We ran PBE on a two-dimensional crystal of TaSe$_{2}$ [P6$_{3}$/mmc, #194] (3 layers) (remark: doubtful: it includes the strain energy of another functional's geometry) and found that its cleavage energy is -0.1 J/m^2. When a Sb substitutional on Ge (SbGe) (site 1 of 2) in Ge$_{3}$Si$_{3}$N$_{8}$ [C2, #5] (1 in 6) is calculated with PBE, the largest atomic spin magnetic moment is 0.171 μ_B. We ran SevenNet-0 (machine-learned potential) on Ga4Sc2AlInO12 [P1] and found that its heat of formation is -2.4 eV atom⁻¹. We ran GFN1-xTB (tight binding) on In substituting for W in a sheet of WS2 (1 in 12) and found that its calculated largest spacing between adjacent energy levels near the Fermi level is 0.994 eV and its calculated ε(lowest unoccupied) − ε(highest occupied) is 0.000 eV. When a neutral In vacancy in InGaO3 [P63/mmc] (30-atom cell, from the pure elements) is calculated with SevenNet-0 (machine-learned potential), the formation energy is 7.9 eV. When the (11$\bar{2}$0) face of Al$_{3}$Ga$_{2}$As$_{5}$ [R3m, #160] (8.1 Å film) is calculated with PET-MAD-S 1.6+D3(BJ) (machine-learned potential), the surface energy per unit area is 0.9 J/m^2. We ran rev-vdW-DF2 on a sheet of SnGeSb4Te8 [P2/m] (2 layers) and found that its average nearest-neighbor distance ⟨d$_{NN}$⟩ is 3.023 Å, its z$_{max}$ − z$_{min}$ of the atomic positions is 24.79 Å and its mean interlayer distance is 13.77 Å. We ran PBEsol on MnLiAs [P4/nmm, #129] and found that its lattice parameter a is 4.063 Å and its c is 6.034 Å. As measured, it has a = 4.263, c = 6.179 Å (diffraction). When a two-dimensional crystal of Mn$_{4}$Se$_{3}$Te [Amm2, #38] (1 layer) is calculated with PBE+D3(BJ) (remark: doubtful), the work function Φ is 4.2 eV. When the (11$\bar{2}$0) face of CaKCO$_{3}$F [P$\bar{6}$m2, #187] (12.9 Å film) is calculated with LDA, the calculated min. direct gap is 3.848 eV. When a Sn substitutional on Sb (SnSb) (7-fold site) in Mo$_{3}$Sb$_{7}$ [Im$\bar{3}$m, #229] (1 in 28) is calculated with TPSS (remark: doubtful), the electronic density of states near the Fermi level (within about 0.4 eV) is 0.739 states/eV per atom. We ran PBE on the (110) face of Cu$_{3}$Pt [Pmmm, #47] (8.7 Å film) and found that its average nearest-neighbor distance ⟨d$_{NN}$⟩ is 2.583 Å, its height difference between the highest and lowest nuclei in the film is 6.534 Å and its smallest interatomic separation is 2.547 Å. When the (100) face of WTa [Cmmm, #65] (6.4 Å film) is calculated with PBE, the electronic density of states near the Fermi level (within about 0.2 eV) is 1.501 states/eV per atom. We ran PBE+D3(BJ) on MoSTe [R3m, #160] and found that its heat of formation is -0.6 eV atom⁻¹. We ran PBE+D3(BJ) on Pt$_{2}$Se$_{3}$Te [P3m1, #156] and found that its atomic volume is 21 Å³/atom. When the (110) face of Al$_{3}$Rh [P4/mmm, #123] (6.1 Å film) is calculated with LDA (remark: doubtful: it includes the strain energy of another functional's geometry), the surface energy per unit area is 1.7 J/m^2. We ran AM05 on a neutral Ge-on-Sn antisite (GeSn) (site 1 of 2) in Sn$_{3}$GeO$_{8}$ [Cmmm, #65] (48-atom cell, from the pure elements) (remark: doubtful: it includes the strain energy of another functional's geometry) and found that its formation energy is 0.3 eV. We ran PBE on a W substitutional on Mo (WMo) (site 2 of 2) in MoAs [P6$_{3}$/mmc, #194] (1 in 16) and found that its electronic density of states near the Fermi level (within about 0.4 eV) is 0.490 states/eV per atom. When ZrTiO$_{4}$ [P2$_{1}$, #4] is calculated with PBE, the atomic volume is 11 Å³/atom. We ran rev-vdW-DF2 on the (110) face of ZrHfC$_{2}$ [P4/mmm, #123] (9.2 Å film) (remark: doubtful: it includes the strain energy of another functional's geometry) and found that its surface energy per unit area is 2.0 J/m^2. We ran r2SCAN on the (110) face of full-Heusler SnFe$_{2}$Ti (6.3 Å film) (remark: doubtful) and found that its electronic density of states near the Fermi level (within about 0.2 eV) is 1.085 states/eV per atom. When ZnCdO$_{2}$ [Cm, #8] is calculated with PBE, the heat of formation is -1.2 eV atom⁻¹. When the (11$\bar{2}$0) face of CuPt-type Ga$_{2}$AsSb (8.3 Å film) is calculated with PBEsol, the valence band maximum below the vacuum level is 4.8 eV. We ran PBE+D3(BJ) on a two-dimensional crystal of BiSbTe$_{3}$ [R3m, #160] (1 layer) and found that its heat of formation is -0.1 eV atom⁻¹. When the (110) surface of ScInN2 [P4/mmm] (11.4 Å film) is calculated with r2SCAN, the valence band maximum below the vacuum level is 3.9 eV. When the neutral Si vacancy (VSi) (10-fold site) in Ta$_{5}$Si$_{3}$ [Fmmm, #69] (32-atom cell) is calculated with PBE, the mean radial shift ⟨Δr⟩ of the defect's first neighbours (negative if inward) is -0.016 Å and the displacement d$_{max}$ of the most displaced host atom is 0.064 Å. We ran HSE03 on a two-dimensional crystal of Sb$_{2}$Se$_{3}$ and found that its calculated band gap is 1.3 eV. When a neutral Au-on-Pd antisite (AuPd) in Ag$_{6}$AuPd [P4/mmm, #123] (32-atom cell) is calculated with r2SCAN, the electronic density of states near the Fermi level (within about 0.4 eV) is 0.238 states/eV per atom. When a neutral Hg-on-Cd antisite (HgCd) in HgCdSSe [R3m, #160] (28-atom cell, from the pure elements) is calculated with PBEsol, the formation energy is 0.8 eV. We ran vdW-DF-cx on a two-dimensional crystal of vulcanite (CuTe) (1 layer) and found that its work function Φ is 4.4 eV. We ran LDA on the neutral O vacancy (VO) (next to 2 Mg and 2 Pt) in PtMg$_{2}$O$_{4}$ [Imma, #74] (28-atom cell) and found that its mean radial shift ⟨Δr⟩ of the defect's first neighbours (negative if inward) is -0.007 Å and its displacement d$_{max}$ of the most displaced host atom is 0.100 Å. When the (001) face of osbornite (TiN) (8.4 Å film) is calculated with PBE, the work function Φ is 2.7 eV. Measurements on TiN (Fm-3m) find a work function of 3.75 eV.